LDA gives a 2D form of monoclinic Hf2ZrSe4Te2 in C2/m (N = 2 layers) (remark: doubtful) a density of states within about 0.2 eV of the Fermi level of 0.161 states/eV per atom.
GGA-PBE gives a thin (110)-oriented layer of TiNiGe2 (around 10 Å in thickness, indices relative to the ordered structure's axes, outermost Ni exchanged for Pt) a mean distance to the nearest neighbour of 2.481 Å, a height between the outermost atoms of 8.148 Å and a distance from a replaced site to the nearest atom of the rest of the film of 2.516 Å.
rev-vdW-DF2 predicts that a substitutional Sb impurity at the Sn site in hexagonal SnMoSe4 in P-6m2 (1/4 substitution) has a lattice constant a of 3.477 Å, a lattice constant c of 13.22 Å, a mean distance from the doped site to its 6 nearest neighbours of 2.787 Å and a change in volume per atom of 0.655 %.
MEAM (force field) gives the (010) surface of Fe3Co in Cmmm (4.0 Å film) a surface energy of 2.29 J/m2.
In experiments on RhSi (P21/c), the volume is 13.04 Å³/atom (diffraction). GGA-PBEsol gives RhSi in P21/c a volume of 13.2 Å³/atom.
HSE06 gives a 2D form of ordered Zr0.75Ti0.25Se2 (remark: doubtful: it includes the strain energy of another functional's geometry) an energy of mixing from TiSe2 and ZrSe2 as such sheets of 16.35 meV/atom.
GGA-PBEsol predicts that a substitutional In impurity at the Si site (site 5 of 5) in triclinic ordered Si0.5Ge0.5 in P1 (1/15 substitution) (remark: doubtful: the k-mesh, or the interpolation on it, may be too coarse) has a substitution energy of 0.66 eV.
r²SCAN predicts that the (10-10) trigonal NbTiN2 surface in P-3m1 (film 5.0 angstroms in thickness) (remark: doubtful: it includes the strain energy of another functional's geometry) has a surface energy of 1.93 J/m2.
GGA-PBEsol gives the (010) orthorhombic BiF3 surface (film 3.6 angstroms in thickness) an ionization energy of 8.22 eV.
LDA predicts that a substitutional Ge impurity at the Ga site (site 1 of 4) in trigonal ordered GaTe0.75S0.25 in P3m1 (-2% biaxial strain in the (0001) plane, 1/16 doping) (remark: doubtful) has a net spin moment of the cell of 0.000 μB and a largest spin moment on one atom of 0.000 μB.
GGA-PBEsol gives the (001) cubic Co surface in Fd-3m (film 5.9 angstroms in thickness) a net moment of 1.74 μB/atom.
HSE03 gives P substituting for As (site 2 of 3) in Al4As3Sb in R3m (1 in 12) a theoretical widest gap near the Fermi level of 1.143 eV and a theoretical gap between filled and empty levels of 1.143 eV.
In experiments on bulk GeCrTe3 (R-3), the band gap is 0.6 eV (indirect, approximate). LDA predicts that a 2D form of rhombohedral GeCrTe3 in R-3 (N = 2 layers) has a theoretical band gap of 0.22 eV.
r²SCAN gives a substitutional Si impurity at the Ga site in tetragonal ordered In0.5Ga0.25Al0.25Sb in P-4m2 (1/4 substitution) (remark: doubtful) a substitution energy of 1.45 eV.
PBE+D3(BJ) predicts that a sheet of tetradymite-type Sb2SeTe2 in R-3m (1 layer) has a mean distance to the nearest neighbour of 2.981 Å, a height between the outermost atoms of 7.081 Å and a lattice constant a of 4.166 Å.
As measured, IrGe (Pnma) has a volume of 15.37 Å³/atom (diffraction). r²SCAN gives orthorhombic IrGe in Pnma a volume of 15.7 Å³/atom.